Calculated properties

| Formula | Symmetry | Case | Theory | Remark | Result | experiment |
|---|---|---|---|---|---|---|
| Si | P43212 | - | r2SCAN meta-GGA | - | calculated bandgap 1.43 eV | Si (Fd-3m): band gap = 1.11 eV (300 K) |
| La2PdPtGe4 | C2/m | 2 + 2 superlattice | MACE-MPA-0 (machine-learned potential) | - | V/N 21.5 Å³/atom | - |
| AuLa2LiO2Te2 | No. 115 | - | HSE06 hybrid DFT | doubtful: it includes the strain energy of another functional's geometry | E_f -2.24 eV atom⁻¹ | - |
| PtFeNb2Ta2 | No. 65 | 2 + 2 superlattice | HSE06 hybrid DFT | - | E_f -0.07 eV atom⁻¹ | - |
| WNbS4 | No. 166 | 1 + 1 superlattice | r2SCAN+D3(BJ) | - | V/N 18.9 Å³/atom | - |
| Ni3Cu3Rh2 | No. 47 | 1 + 1 superlattice | GGA-PBEsol | - | V/N 11.6 Å³/atom | - |
| AuAgSr4O4F2 | No. 12 | - | HSE06 hybrid DFT | - | crystallographic density Dx 5.396 g cm⁻³; nearest-neighbor distance averaged over all atoms 2.262 Å; lattice parameter a 17.61 Å; length of lattice vector b 3.928 Å; c 6.793 Å; lattice angle β of the conventional cell 97.31 degrees | - |
| TaZrC2 | No. 164 | 3 + 3 superlattice | GGA-PBEsol | - | Debye characteristic temperature from elastic data 643.1 K | - |
| ordered Sr0.5Ca0.5Co2Ga2 | No. 22 | 1 + 1 superlattice | GGA-PBEsol | - | V/N 17.2 Å³/atom | - |
| Ti4TeSSe6 | Pm | - | rev-vdW-DF2 | - | V/N 22.5 Å³/atom | - |
| Al2IrCoBe8 | No. 115 | 2 + 2 superlattice | GGA-PBEsol | - | median energy of optical transitions 2.803 eV | - |
| PtSiGe | No. 129 | 1 + 1 superlattice | PET-OMAD-S (machine-learned potential) | - | K0 131 GPa | - |
| ordered Zn0.5Cd0.5SbP | No. 6 | 1 + 1 superlattice | MS0 | - | density of electronic states g(E) within roughly 0.4 eV on either side of the Fermi level 0.315 states/eV per atom | - |
| YSe2 | No. 71 | - | MACE-MPA-0 (machine-learned potential) | - | V/N 25.0 Å³/atom | - |
| AgLi3H4Se2S2 | No. 1 | 1 + 1 superlattice | PET-OMat-S (machine-learned potential) | - | G_VRH 7.13 GPa; polycrystalline Young's modulus (Hill) 19.19 GPa; highest Gamma-point phonon wavenumber of the calculated cell 2608 cm⁻¹; VRH Poisson's ratio 0.346; longitudinal wave speed cL in a polycrystal 3.319 km s⁻¹; vt (polycrystal) 1.609 km s⁻¹ | - |
| W3Au | Pm-3n | - | GGA-PBEsol | - | density of electronic states g(E) within roughly 0.4 eV on either side of the Fermi level 0.674 states/eV per atom | - |
| InGa3N2As2 | P-4m2 | - | HSE06 hybrid DFT | doubtful: it includes the strain energy of another functional's geometry | E_f -0.13 eV atom⁻¹ | - |
| RhPtAg | P2/m | 1 + 1 superlattice | GGA-PBEsol | - | E_f 0.08 eV atom⁻¹ | - |
| CuFeNb4 | No. 125 | 1 + 1 superlattice | SevenNet-l3i5 (machine-learned potential) | - | V/N 16.1 Å³/atom | - |
| VLaN2 | No. 123 | - | GGA-PBEsol | - | K0 189 GPa | - |
| Cr4NbHf | No. 216 | - | WC | doubtful: it includes the strain energy of another functional's geometry | E_f -0.09 eV atom⁻¹ | - |
| ordered PdPtSi0.5Ge0.5 | No. 156 | 1 + 1 superlattice | PET-OMat-S (machine-learned potential) | - | G_VRH 52.66 GPa; polycrystalline Young's modulus (Hill) 142.0 GPa; highest Gamma-point phonon wavenumber of the calculated cell 306.2 cm⁻¹; VRH Poisson's ratio 0.349; longitudinal wave speed cL in a polycrystal 4.287 km s⁻¹; vt (polycrystal) 2.067 km s⁻¹ | - |
| hexagonal ZnS | - | - | BLYP+U | - | elastic stiffness coefficient c33 121.6 GPa; elastic stiffness coefficient c44 27.14 GPa; VRH Poisson's ratio 0.275; longitudinal wave speed cL in a polycrystal 5.208 km s⁻¹; vt (polycrystal) 2.903 km s⁻¹; Debye characteristic temperature from elastic data 346.3 K | C33 = 140.8 GPa, C44 = 28.6 GPa, Poisson's ratio = 0.31 (single crystal); ZnS (F-43m): longitudinal speed of sound = 5.4 km/s (from the elastic moduli and density), transverse speed of sound = 2.78 km/s (from the shear modulus and density); ZnS (phase not stated): Debye temperature = 336 K |
| rhombohedral MoS2 | - | - | rVV10 | - | E_f -0.97 eV atom⁻¹ | MoS2 (molybdenite, P63/mmc): formation enthalpy = -271.8 kJ/mol (298.15 K) |
| AuCsSe2 | No. 127 | - | sX-LDA | - | calculated bandgap 1.41 eV | - |
| InScTe2 | No. 160 | - | GGA-PBEsol | - | density of electronic states g(E) within roughly 0.4 eV on either side of the Fermi level 0.244 states/eV per atom | - |
| TaCo4Cu | F-43m | - | r2SCAN meta-GGA | - | reflectance (589 nm) 57.71 %; index of refraction at 589 nm 3.174; index of refraction at 193 nm 1.081 | - |
| Al2Y3Cd | No. 123 | - | HISS | - | V/N 24.2 Å³/atom | - |
| rutile VO2 | No. 136 | - | r2SCAN meta-GGA | - | crystallographic density Dx 4.722 g cm⁻³; nearest-neighbor distance averaged over all atoms 1.910 Å; lattice parameter a 4.540 Å; c 2.830 Å; mean V–neighbor distance (6 nearest neighbors) 1.916 Å | density = 4.65 g/cm³ (C4 (rutile type)), a = 4.555, c = 2.851 Å (rutile) |
| GaPO4 | No. 82 | - | HSE06 hybrid DFT | - | E_f -2.31 eV atom⁻¹ | GaPO4 (trigonal, P3121): formation enthalpy = -1413 kJ/mol |
| MgMnSe2 | P4/mmm | 1 + 1 superlattice | GGA-PBEsol | not the ground state | magnetization M 1.17 Bohr magnetons per atom | - |
| HgAgHf4N2 | No. 164 | 2 + 2 superlattice | r2SCAN meta-GGA | - | V/N 16.3 Å³/atom | - |